Crystal	Symmetry	System	Method	Remark	Result	measured
Ca$_2$Pb	No. 62	-	r²SCAN+rVV10	-	volumetric mass density 4.97 g/cm^3; energy above the convex hull of competing phases -98 meV atom⁻¹; cohesive energy E$_c$ 3.22 eV per atom	-
O$_5$SnV$_2$	No. 59	-	r²SCAN+rVV10	-	formation energy from the elements -2.3 eV per atom	-
La$_2$MnO$_6$V	No. 14	-	HSE06	-	formation energy from the elements -3.0 eV per atom	-
Cu2In2SiS6	Cc	-	r²SCANh	-	average volume per atom 21 Å³/atom	-
MgO$_4$S	No. 141	-	PBE	-	volumetric mass density 3.10 g/cm^3; energy above the convex hull of competing phases 83 meV atom⁻¹; cohesive energy E$_c$ 4.68 eV per atom	MgO4S (orthorhombic): density 2.908 g/cm³ (calculated crystallographic density); MgO4S (phase not stated): cohesive energy 2708.1 kJ/mol (298 K)
Mn$_2$MoO$_5$	No. 141	-	a learned potential, on a structure that the potential relaxed and DFT didn't	-	V$_{MLIP}$ (MLIP-relaxed geometry, not DFT-relaxed) 14.04 Å³/atom; MLIP formation energy (MLIP-relaxed structure, no DFT relaxation) -1.993 eV per atom; MLIP energy above competing phases (MLIP-relaxed structure, no DFT relaxation) 114 meV atom⁻¹	-
AgCa$_2$SbSe$_4$	No. 65	-	r²SCAN+rVV10	-	magnetic moment 0.0 μB per atom	-
Cu2ZrF10	P-6m2	-	r2SCAN	-	average volume per atom 13 Å³/atom	-
CsLi$_2$S$_4$Ta	No. 121	-	r2SCAN	-	magnetic moment 0.0 μB per atom	-
CrSiTe$_3$	No. 148	-	r2SCAN	-	average volume per atom 29 Å³/atom	-
Mn3AlC	Pm-3m	double counting: fixed, kelvin: 600	PBEsol+DMFT at 600 K with a fixed double counting, paramagnetic	-	PM-state E$_{gap}$ (DMFT) 0.0 eV; maximum persistent local magnetic moment along one axis in the paramagnetic state (DMFT) 2.2 μ_B; largest instantaneous local magnetic moment along one axis from DMFT 2.77 μ_B	-
BaF$_6$Mg$_2$	No. 227	-	DD-r²SCANH with spin-orbit coupling	-	calculated band gap E$_g$ 11.7 eV	-
F$_6$LiV	No. 225	-	PBE	-	average volume per atom 14 Å³/atom	-
Li$_4$O$_4$Pb	No. 215	-	r2SCAN	-	average volume per atom 11 Å³/atom	Li4O4Pb (Cmcm): volume 10.99 Å³/atom (diffraction)
GeTe	P63/mmc	-	HSE06	-	calculated band gap E$_g$ 0.0 eV	GeTe (R3m): optical gap 0.5 eV
MnNiO$_4$Sn	No. 74	-	r²SCAN+U	-	formation energy from the elements -1.7 eV per atom	-
GdScSi	I4/mmm	-	r2SCAN	-	shear modulus 52 GPa; E 128 GPa	-
Ce$_2$H$_3$Sb	No. 164	-	r2SCAN	the magnetic order is undecided	largest site-resolved magnetic moment 0.94 μ_B; μ_0M_s 0.00 T; energy of the lowest non-ferromagnetic order relative to the ferromagnetic state 0.0 meV per magnetic atom	-
CaO$_2$V	No. 227	-	a test of r²SCAN's magnetic order (no splitting calculated)	-	average altermagnetic splitting ⟨ΔE⟩ from HSE06 0.000 eV	-
CdHgSn$_2$Sr$_4$	No. 123	-	r2SCAN	-	formation energy from the elements -0.7 eV per atom	-
AlBa$_2$Si$_2$Zn	No. 25	-	r2SCAN	-	largest site-resolved magnetic moment 0.08 μ_B; μ_0M_s 0.05 T; magnitude of the spin polarization at the Fermi level 14 %; energy of the lowest non-ferromagnetic order relative to the ferromagnetic state 3 meV per magnetic atom	-
Bi$_2$CaMgZn	No. 156	-	HSE06	-	calculated band gap E$_g$ 0.2 eV	-
Mn3P3N8	R-3m	-	PBE	-	formation energy from the elements -0.2 eV per atom	-
RaSrAt4	P21/m	-	r²SCAN+rVV10	-	magnetic moment 0.0 μB per atom	-
AlPt$_2$Y	No. 194	-	r2SCAN	-	volumetric mass density 11.28 g/cm^3; energy above the convex hull of competing phases 20 meV atom⁻¹; cohesive energy E$_c$ 6.03 eV per atom; DOS(E$_F$) 0.50 per eV per atom	-
CdFr$_2$Po$_4$Sn	No. 5	-	r2SCAN	-	volumetric mass density 6.55 g/cm^3; energy above the convex hull of competing phases 2 meV atom⁻¹	-
Ba$_2$CrNbO$_6$	No. 166	-	r2SCAN	-	average volume per atom 14 Å³/atom	-
EuMg2As2	P-3m1	-	r2SCAN	the magnetic order is undecided	largest site-resolved magnetic moment 6.86 μ_B; μ_0M_s 0.67 T; magnitude of the spin polarization at the Fermi level 100 %; energy of the lowest non-ferromagnetic order relative to the ferromagnetic state 0.0 meV per magnetic atom	-
AuKO$_2$	No. 71	-	r²SCAN+rVV10	-	bulk modulus K 40 GPa	-
CdMnSe$_2$	No. 122	-	r²SCAN+rVV10	-	average volume per atom 26 Å³/atom	-
EuF$_4$Mg	No. 36	-	r²SCAN+rVV10	-	calculated band gap E$_g$ 0.6 eV	-
AgCl$_4$Na	No. 140	-	HSEsol	-	magnetic moment 0.0 μB per atom	-